[PBE] ordered In0.5Ga0.5As (space group R3m), -3% biaxial strain in the (0001) plane: average volume per atom = 26 A^3/atom
[PBE] TaSbO5 (space group Cmcm), at 6 GPa: average volume per atom = 17 A^3/atom
[rSCAN] PdK2C2 (space group P-3m1), +1.2% uniaxial strain along [0001]: average volume per atom = 24 A^3/atom
[PET-OMat-S+D3(BJ) (machine-learned potential)] ordered WSe1.5Te0.5 (space group P-3m1), P-3m1 order with 20% unlike pairs: average volume per atom = 21 A^3/atom
[LDA] Fe2Pt2PdNi (space group Cm), +3.6% uniaxial strain along [100]: average volume per atom = 13 A^3/atom
[PBEsol] ordered KTa0.5Nb0.5O3 (space group Fm-3m): average volume per atom = 13 A^3/atom
[PET-MAD-S 1.6 (machine-learned potential)] C15 Zn2Mg: average volume per atom = 16 A^3/atom [experiment: Zn2Mg (P63/mmc): volume 16.23 Å³/atom (diffraction)]
[PBEsol] TiSiO4 (space group F-43m): average volume per atom = 21 A^3/atom